Compound	Symmetry	Case	Method	Remark	Magnetic moment [μB/atom]	lab value
NiCo₄Fe₅	#166	+2.25% biaxial strain parallel to (0001)	rSCAN	-	2.29	unstrained NiCo4Fe5 (alloy, Im-3m): saturation moment per atom 2.126 μB (300 K, VSM saturation at room temperature)
Ba2CoWO6	Fm-3m	-	PW91	-	0.30	saturation moment per atom 0.21 μB (in a saturating field, 1.6 K, pulsed-field magnetization)
Ni₉PtFeMn	#99	-	SCAN	-	1.13	-
VTiHf₂O₈	#6	-	DFT (PBE)	-	0.08	-
elemental iron	#225	+4.5% biaxial strain parallel to (110)	DFT (r2SCAN)	-	2.62	unstrained Fe (Im-3m): saturation moment per atom 2.221 μB (0 K)
neodymium oxytelluride	#164	-	DFT (PBEsol)	-	1.20	-
HgRuRb₂F₆	#225	-	DFT (PBEsol)	-	0.20	-
VLa₂MgO₆	#148	-	PBE+U	-	0.10	-
Ruddlesden–Popper SRO327	#139	uniaxially strained by +2% along [100]	DFT (PBE)	-	0.34	-
Ce2Cl3Br3	Pm	-3.6% uniaxial strain along [010]	PBE+D3	-	0.25	-
NiPtFeMn	#99	biaxially strained by -2.4% in the (110) plane, cell otherwise fixed	revTPSS	-	1.85	-
Co₃FeS₈	#148	biaxially strained by +2% in the (0001) plane, cell otherwise fixed	HSEsol	-	0.25	-
nickel	-	FM ordering	DFT (PBE)	-	0.64	Ni (Fm-3m): saturation moment per atom 0.62 μB (0 K)
Ni₃Co₃FeMn	#115	+1.2% biaxial strain parallel to (001)	DFT (PBEsol)	-	1.40	-
FeNi	#166	-	DFT (PBEsol)	-	1.61	Fe0.5Ni0.5 (alloy, Fm-3m): saturation moment per atom 1.69 μB (experimental value quoted from Swartzendruber et al.)
Mo3Fe3AlGe	Pm	-	DFT (r2SCAN)	-	0.89	-
Pb₂Mn₃V₃	#6	-	revPBE	doubtful	0.57	-
Co₂Ru	#164	-	DFT (PBE)	-	1.00	-
cubic perovskite KMnF3	Pm-3m	-	PBEsol0	not the ground state	1.00	-
CoCdGd₄S₈	#216	-	PBE+U	-	2.21	-
WCr3O8	Cmmm	+1.6% biaxial strain in the (001) plane	DFT (r2SCAN)	-	0.67	-
ZnMnTe₂	#8	-0.75% biaxial strain parallel to (010)	DFT (PBE)	-	0.00	-
AlFe₆SbN₂	#121	at the lattice parameters of Fe₆AlAsN₂	DFT (PBE)	doubtful: the cell's symmetry or starting geometry may have kept it from a lower structure	0.27	-
CaCoO2	P4/mmm	-	BLYP+U	-	0.65	-